{"formula": "VNi14Al intermetallic", "sg": "P4/mmm, tetragonal", "xc": "r2SCAN meta-GGA", "net magnetization [T]": 0.44, "electron spin polarisation at ε_F [%]": -76}
{"formula": "Cs3Na2AgF9", "sg": "P-3m1", "xc": "r2SCAN meta-GGA", "net magnetization [T]": 0.044, "electron spin polarisation at ε_F [%]": 99}
{"formula": "Ag2SbF8", "sg": "C2/m, monoclinic", "xc": "r2SCAN+rVV10", "net magnetization [T]": 0.075, "electron spin polarisation at ε_F [%]": -100}
{"formula": "rubidium magnesium plutonium selenide (Rb2MgPu2Se6)", "sg": "C2/m, monoclinic", "xc": "r2SCAN+rVV10", "net magnetization [T]": 0.27}
{"formula": "Ca2AcUO6", "sg": "R3", "xc": "r2SCAN+U", "net magnetization [T]": 0.073}
{"formula": "rubidium copper fluoride (Rb2Cu3F8)", "sg": "C2/m, monoclinic", "xc": "r2SCAN+U", "net magnetization [T]": 0.16}
{"formula": "KCu2Cl4", "sg": "Fddd", "xc": "r2SCAN+U+rVV10", "net magnetization [T]": 0.070, "electron spin polarisation at ε_F [%]": -100}
{"formula": "NiPt intermetallic", "sg": "P1, triclinic", "experimental value": "Ni0.5Pt0.5 (alloy, Fm-3m): saturation moment per atom 0.22 μB (average moment per atom)", "xc": "r2SCAN meta-GGA", "net magnetization [T]": 0.54, "electron spin polarisation at ε_F [%]": -62}
{"formula": "potassium calcium manganese bromide (KCaMnBr6)", "sg": "P-31c, trigonal", "xc": "r2SCAN+U+rVV10", "net magnetization [T]": 0.16, "electron spin polarisation at ε_F [%]": 100}
{"formula": "CoPdAs6", "sg": "C2/m", "xc": "r2SCAN meta-GGA", "net magnetization [T]": 0.029, "electron spin polarisation at ε_F [%]": -4}
{"formula": "Na2PbNpCl8", "sg": "P2/m", "xc": "r2SCAN+rVV10", "net magnetization [T]": 0.10}
{"formula": "sodium ytterbium niobium oxide (Na2YbNb2O7)", "sg": "Imm2, orthorhombic", "xc": "r2SCAN meta-GGA", "net magnetization [T]": 0.019, "electron spin polarisation at ε_F [%]": -84}
{"formula": "PuICl", "sg": "P3m1", "xc": "r2SCAN+rVV10", "net magnetization [T]": 0.71, "electron spin polarisation at ε_F [%]": 100}
{"formula": "La6NiAu2 intermetallic", "sg": "P2_1/c, monoclinic", "xc": "r2SCAN meta-GGA", "net magnetization [T]": 0.013, "electron spin polarisation at ε_F [%]": 3}
{"formula": "TiNb2Se4S2", "sg": "R3m, rhombohedral", "xc": "r2SCAN+rVV10", "net magnetization [T]": 0.11, "electron spin polarisation at ε_F [%]": -47}
{"formula": "rhodium platinum antimonide (RhPt12Sb3)", "sg": "P4/mmm, tetragonal", "xc": "r2SCAN meta-GGA", "net magnetization [T]": 0.059, "electron spin polarisation at ε_F [%]": -38}
{"formula": "MoPt7 intermetallic", "sg": "I4/mmm, tetragonal", "xc": "r2SCAN meta-GGA", "net magnetization [T]": 0.088, "electron spin polarisation at ε_F [%]": 3}
{"formula": "Sc10In3Bi3 intermetallic", "sg": "P-62m, hexagonal", "xc": "r2SCAN meta-GGA", "net magnetization [T]": 0.039, "electron spin polarisation at ε_F [%]": -3}
{"formula": "AcCrPuO6", "sg": "P-31c", "xc": "r2SCAN+U", "net magnetization [T]": 0.44}
{"formula": "Sr3NiRh2O9", "sg": "P-3m1", "xc": "r2SCAN+U", "net magnetization [T]": 0.39, "electron spin polarisation at ε_F [%]": -100}
{"formula": "potassium lithium cerium chloride (KLi2CeCl6)", "sg": "R3, rhombohedral", "xc": "r2SCAN+U", "net magnetization [T]": 0.046}
{"formula": "BaSr3Pd intermetallic", "sg": "Pm-3m, cubic", "xc": "r2SCAN meta-GGA", "net magnetization [T]": 0.018, "electron spin polarisation at ε_F [%]": -34}
{"formula": "CaCo2Zn", "sg": "R3m", "xc": "r2SCAN meta-GGA", "net magnetization [T]": 0.42, "electron spin polarisation at ε_F [%]": -16}
{"formula": "Ba4PdSBr2", "sg": "P2/m, monoclinic", "xc": "r2SCAN+rVV10", "net magnetization [T]": 0.064, "electron spin polarisation at ε_F [%]": 41}
{"formula": "magnesium indium titanium chloride (MgInTiCl6)", "sg": "Cc, monoclinic", "xc": "r2SCAN+U+rVV10", "net magnetization [T]": 0.048}
{"formula": "Cr3Ga intermetallic", "sg": "Fm-3m, cubic", "xc": "r2SCAN meta-GGA", "net magnetization [T]": 0.64, "electron spin polarisation at ε_F [%]": -74}
{"formula": "TiCo2Pt intermetallic", "sg": "P4/mmm, tetragonal", "xc": "r2SCAN meta-GGA", "net magnetization [T]": 0.42, "electron spin polarisation at ε_F [%]": -90}
{"formula": "Gd3N2S", "sg": "P-3m1, trigonal", "xc": "r2SCAN meta-GGA", "net magnetization [T]": 0.79, "electron spin polarisation at ε_F [%]": -2}
{"formula": "bismuth uranium telluride (BiUTe)", "sg": "P4/nmm, tetragonal", "experimental value": "saturation moment per atom 0.7333 μB (single crystal, along c, 2 K, VSM magnetisation against field)", "xc": "r2SCAN+rVV10", "net magnetization [T]": 0.37, "electron spin polarisation at ε_F [%]": 73}
{"formula": "zinc manganese chromium selenide (ZnMnCr4Se8)", "sg": "F-43m, cubic", "xc": "r2SCAN meta-GGA", "net magnetization [T]": 0.67}
{"formula": "TaNi9Ga2 intermetallic", "sg": "P4/mmm, tetragonal", "xc": "r2SCAN meta-GGA", "net magnetization [T]": 0.070, "electron spin polarisation at ε_F [%]": -74}
{"formula": "AgMoF6", "sg": "P-1", "xc": "r2SCAN+U", "net magnetization [T]": 0.094}